Computed values

tetragonal Rb<sub>2</sub>NaBiCl<sub>6</sub> (space group P4/mmm), biaxially strained by +1% in the (001) plane | DFT-LDA | calculated band gap E<sub>g</sub> 1.32 eV
orthorhombic Bi<sub>2</sub>Se<sub>3</sub> (space group Pnma), biaxially strained by -1.5% in the (010) plane | PBE+D3(BJ) | mean atomic volume 26.9 Å³ per atom [observed: unstrained Bi2Se3 (Pnma): volume 28.11 Å³/atom (diffraction)]
rhombohedral Al<sub>2</sub>PAs (space group R3m) | RPBE | single-crystal elastic constant C13 34.27 GPa | single-crystal elastic constant C33 144.1 GPa | single-crystal elastic constant C44 38.01 GPa
SnGe (space group I-4m2) | PET-MAD-S 1.6 (machine-learned potential) | mean atomic volume 23.4 Å³ per atom
Heusler CuNi<sub>2</sub>Sn | LDA (VWN) | calculated band gap E<sub>g</sub> 0.00 eV
trigonal TiSn<sub>4</sub>S<sub>9</sub>Se (space group P3m1) | PBE+D3(BJ) | mean atomic volume 22.0 Å³ per atom
rhombohedral Cd<sub>2</sub>AsI (space group R3m) | PET-OMat-S+D3(BJ) (machine-learned potential) | E<sub>f</sub> -0.27 eV/atom
CaH<sub>2</sub>O<sub>2</sub>, sheet, in the unit cell of CdH<sub>2</sub>O<sub>2</sub> | DFT (PBEsol) | EA 1.10 eV